Computed values

crystal & symmetry & case & theory & remark & calculated E_gap [eV] & experiment \\
\hline
CsScSn2S6 & P6_3/mcm, hexagonal & - & GGA-PBE & - & 1.44 & - \\
BiNi3O6 & Cmcm, orthorhombic & - & r²SCAN+rVV10 & - & 0.00 & - \\
PbBiTe4 & P-3m1, trigonal & start: r²SCAN & GW (G0W0 from r²SCAN) & - & 0.79 & - \\
SrCa2SnS4 & Cm & - & HSE06 & - & 1.08 & - \\
Cu2TcCl6 & R-3, rhombohedral & - & r²SCAN+rVV10 & - & 0.84 & - \\
Mn4FeSb4 & P63/mmc & - & r²SCAN & - & 0.00 & - \\
NaSmO2 & C2/c, monoclinic & - & HSE06 & 4f levels left out & 5.40 & - \\
KAg2Bi & Cmmm & - & HSE06 & - & 0.00 & - \\
Y4AsP2 & R-3m, rhombohedral & - & r²SCAN & - & 0.00 & - \\
HgGaAlTe4 & I-4 & - & HSE06 & - & 1.60 & - \\
Ta2Ir2B7 & P-6m2 & no spin & GGA-PBE & - & 0.00 & - \\
orthorhombic BaF2 & - & - & PBE0 & - & 9.88 & BaF2 (Fm-3m): band gap 10.6 eV (probably a direct gap, at 298 K, by two-photon absorption) \\
GdLuAsS & R3m & - & r²SCAN & - & 0.00 & - \\
KAgF2 & I4_1/amd, tetragonal & - & HSE06 & - & 3.43 & - \\
Ba2BiO3I & R3, rhombohedral & - & r²SCANh & - & 4.57 & - \\
Ba2H3PO3(HPO3)2 & P1, triclinic & - & HSE06 & - & 7.55 & - \\
Ni3BiSbSe2 & R-3m, rhombohedral & - & r²SCAN & - & 0.00 & - \\
YMnBr & P-3m1, trigonal & - & r²SCAN+rVV10 & - & 0.00 & - \\
AgInSiS4 & I-4 & - & r²SCAN+rVV10 & - & 2.28 & - \\
LuReMn & Imma, orthorhombic & - & r²SCAN & - & 0.00 & - \\
Cs2NiCl5 & P4/mmm, tetragonal & - & r²SCAN & - & 0.92 & - \\
RbWF7 & R3, rhombohedral & - & r²SCAN & - & 4.89 & - \\
Rb2MoO4 & Fddd & - & HSE06 & - & 6.08 & - \\
Cs2CdBr2Cl2 & I4/mmm, tetragonal & - & DD-r²SCANH with spin-orbit coupling & - & 5.68 & - \\
Ti2WSi6 & C222, orthorhombic & - & r²SCAN & - & 0.00 & - \\
KBiP2S6 & Pc, monoclinic & - & r²SCAN+rVV10 & - & 1.69 & KBiP2S6 (P21): band gap 2.3 eV (powder, 295 K, UV-vis diffuse reflectance) \\
ZrNi3H4 & Pmn2_1, orthorhombic & - & r²SCAN & - & 0.00 & - \\
defect chalcopyrite CdAl2S4 & I-4, tetragonal & - & r²SCAN & - & 3.36 & band gap 3.82 eV (single crystal, 295 K, transmittance and reflectance) \\
Co2FeO3F & Ima2 & - & r²SCAN+U+rVV10 & - & 1.30 & - \\
MnPb8O & P3m1 & - & r²SCAN & - & 0.00 & - \\
Pb3S2Br2 & R-3m & - & HSE06 & - & 1.61 & - \\
ZnRh2O4 spinel & - & - & HSE06 & - & 2.90 & band gap 2.1 eV (normal spinel, approximate value, ligand-field gap) \\